Simulation summary

Calculations on SrPt2AlSn (space group P21/m) with DFT (r2SCAN) yield a field gradient's asymmetry (Sn) of 0.28.
Calculations on orthorhombic PtIrHf (space group Cmcm) with DFT (r2SCAN) yield a field gradient Vzz (Hf) of 6.81 ×10²¹ V/m², a field gradient's asymmetry (Hf) of 0.68, a quadrupole coupling size (Hf) of 555 MHz, a highest NQR line (Hf) of 113 MHz, a field gradient Vzz (Ir) of -13.7 ×10²¹ V/m² and a field gradient's asymmetry (Ir) of 0.23.
Calculations on orthorhombic YSrSi2 (space group Amm2) with DFT (r2SCAN) yield a field gradient Vzz (Sr) of 0.47 ×10²¹ V/m², a field gradient's asymmetry (Sr) of 0.98, a quadrupole coupling size (Sr) of 3.47 MHz, a highest NQR line (Sr) of 0.532 MHz, a field gradient Vzz (Y) of -3.64 ×10²¹ V/m² and a field gradient's asymmetry (Y) of 1.
With DFT (r2SCAN), we obtain for La2Ir4AuSn3 (space group P-4m2) a field gradient Vzz (Au) of -2.32 ×10²¹ V/m² and a field gradient's asymmetry (Au) of 0.00.
As measured, FeCuO2 (R-3m) has a = 3.04, c = 17.17 Å (3-layer polytype, powder). Calculations on delafossite FeCuO2 with hybrid DFT (HSE06) yield a lattice constant a of 3.038 Å and a lattice constant c of 17.174 Å.
With r2SCAN + spin-orbit coupling, we obtain for hexagonal Sc2O2Se (space group P63/mmc) a undoped Seebeck coefficient with scattering by density of states (600 K) of 475 μV/K.
With DFT (r2SCAN), we obtain for Au-197 Mossbauer data on orthorhombic ZnAuAg (space group Imm2) a quadrupole splitting (Au) of 0.70 mm/s, a field gradient Vzz (Au) of 6.58 ×10²¹ V/m² and a field gradient's asymmetry (Au) of 0.15.
With hybrid DFT (HSE06), we obtain for trigonal Rh2YBa3O9 (space group P-3m1) a computed least direct gap of 0.60 eV.
Calculations on cubic IrCaAs (space group P213) with DFT (r2SCAN) yield a quadrupole coupling size (Ir) of 437 MHz and a highest NQR line (Ir) of 218 MHz.
Calculations on monoclinic CdCu2GeTe3Se (space group Cm) with r2SCAN+rVV10 yield a rms displacement at 298 K (Ge, a) of 0.105 Å, a rms displacement at 298 K (Ge, b) of 0.104 Å, a rms displacement at 298 K (Ge, c) of 0.100 Å, a rms displacement at 298 K (Te, a) of 0.111 Å, a rms displacement at 298 K (Te, b) of 0.108 Å and a rms displacement at 298 K (Te, c) of 0.112 Å.
Calculations on orthorhombic Sn2Nb3Ti3 (space group Pmm2) with DFT (r2SCAN) yield a Curie temperature of 147 K, a mean field temperature of 296 K and a Curie Weiss temperature of 290 K.
Calculations on a native In interstitial in rhombohedral InBi3O6 (space group R-3) with r2SCAN with HSE06 band edges (remark: further charges may be stable) yield a classical barrier to nonradiative capture (electron capture at charge +2) of 0.14 eV.
With r2SCAN+rVV10, we obtain for orthorhombic Hg2MgTe3 (space group Cmc21) a field gradient Vzz (Hg) of -1.12 ×10²¹ V/m² and a field gradient's asymmetry (Hg) of 0.52.
Calculations on Zr-site Nb in monoclinic Zr3Sr2O8 (space group C2/m) (Wyck. 4h, x/a = 0, y/b = 0.26, z/c = 0.5) with r2SCAN with HSE06 band edges (remark: further charges may be stable) yield a classical barrier to nonradiative capture (hole capture at charge 0) of 2.05 eV.
With r2SCAN with HSE06 band edges, we obtain for Zn-site Cr in clinopyroxene ZnSiO3 (space group C2/c) (4e site (0, 0.77, 0.25)) a transition level above valence band (+3/+2) of 0.16 eV.
Calculations on Au-197 Mossbauer data on monoclinic AuNa3Cl6 (space group P21/c) with r2SCAN+rVV10 yield a quadrupole splitting (Au) of 0.44 mm/s, a field gradient Vzz (Au) of 3.77 ×10²¹ V/m² and a field gradient's asymmetry (Au) of 0.80.
Calculations on monoclinic CrTa5 (space group C2/m) with r2SCAN + spin-orbit coupling yield a magnetic anisotropy constant of 0.23 MJ/m³ and a magnetic anisotropy energy of 0.15 meV per magnetic atom.
With GW (G0W0 from HSE06), we obtain for TaMnCoGa (space group F-43m) a computed band gap of 0.67 eV.
With r2SCAN with HSE06 band edges, we obtain for Ge-site Sb in orthorhombic Li2GeO3 (space group Cmc21) (in the growth limit that most favours this defect) (remark: further charges may be stable) a formation energy with Fermi level at valence band top (charge +1) of -1.67 eV, a formation energy with Fermi level at valence band top (charge 0) of 2.00 eV and a formation energy with Fermi level at valence band top (charge -1) of 5.55 eV.
Calculations on Ba2CaBi2 (space group Cmc21) with HSE06 + spin-orbit coupling yield a undoped conductivity over relaxation time (a, 600 K) of 0.00066 ×10¹⁸ per Ω m s, a undoped conductivity over relaxation time (a, 900 K) of 0.027 ×10¹⁸ per Ω m s, a undoped conductivity over relaxation time (b, 600 K) of 0.00018 ×10¹⁸ per Ω m s, a undoped conductivity over relaxation time (b, 900 K) of 0.0075 ×10¹⁸ per Ω m s, a undoped conductivity over relaxation time (c, 600 K) of 0.00031 ×10¹⁸ per Ω m s and a undoped conductivity over relaxation time (c, 900 K) of 0.012 ×10¹⁸ per Ω m s.
With r2SCAN + spin-orbit coupling, we obtain for rhombohedral V3FeZn2O8 (space group R-3m) a magnetic anisotropy constant of 0.20 MJ/m³ and a magnetic anisotropy energy of 0.046 meV per magnetic atom.
With DFT (r2SCAN), we obtain for amorphous Zr57Ti22Bi21 oxide (remark: a learned potential made the glass) a static dielectric constant of 27.763.
With r2SCAN with HSE06 band edges, we obtain for Gd on La's site in La6WO12 (space group R-3) (in the growth that favours it most) (remark: further charges may be stable) a formation energy with Fermi level at valence band top (charge +1) of -0.76 eV and a formation energy with Fermi level at valence band top (charge 0) of 0.15 eV.
Calculations on a vacant Bi site in orthorhombic Ta2Bi2SrO9 (space group Aea2) with hybrid DFT (HSE06) (remark: By its imaginary polar vibration the perfect crystal would distort at 0 K, and these numbers are for the undistorted form) yield a transition level above valence band (+3/+2) of 0.05 eV and a transition level below conduction band (+3/+2) of 3.65 eV.
Calculations on I41md TaAs(001) on P4/nmm SnO(001) with r2SCAN+rVV10 yield a shortest distance across of 3.48 Å.
Calculations on SiSbSe glass (atomic ratio Si:Sb:Se = 9:12:79) with hybrid DFT (HSE06) (remark: a learned potential made the glass; the network and its density may be an artifact of the potential) yield a computed gap without tail states of 2.286 eV.
With DFT (r2SCAN), we obtain for a neutral vacant Si site in tetragonal AlFe2Si (space group P4/mmm) (silicon-rich environment) a formation energy of 1.48 eV.
With r2SCAN+rVV10, we obtain for the Sb(0001)/B-terminated rhombohedral MoB2-structured MoB2(0001) interface a work of adhesion (at most twice the metal's surface energy) of 0.42 J/m².
With r2SCAN + spin-orbit coupling, we obtain for Hf4Co3Ni (space group R-3m) a magnetic anisotropy constant of 0.91 MJ/m³ and a magnetic anisotropy energy of 0.18 meV per magnetic atom.
Calculations on MnSiB (space group P21/m) with DFT (r2SCAN) (remark: The state that began with all its spins parallel has lost its moments, and lies 3.5 meV per spin above this order in r2SCAN, which is far less than parallel spins do in the model. So its spins don't follow the model, and none of these values can be relied on) yield a Curie Weiss temperature of -696 K and a slowest magnon speed of 39 km/s.
With HSE06 + spin-orbit coupling, we obtain for monoclinic TaS5 (space group P21/m) a undoped Seebeck coefficient (second, 300 K) of -1 μV/K, a undoped Seebeck coefficient (second, 600 K) of -2 μV/K and a undoped Seebeck coefficient (second, 900 K) of -3 μV/K.
With r2SCAN + spin-orbit coupling, we obtain for orthorhombic MnZrGe (space group Pnma) a magnetic anisotropy constant of 0.0052 MJ/m³ and a magnetic anisotropy energy of 0.0017 meV per magnetic atom.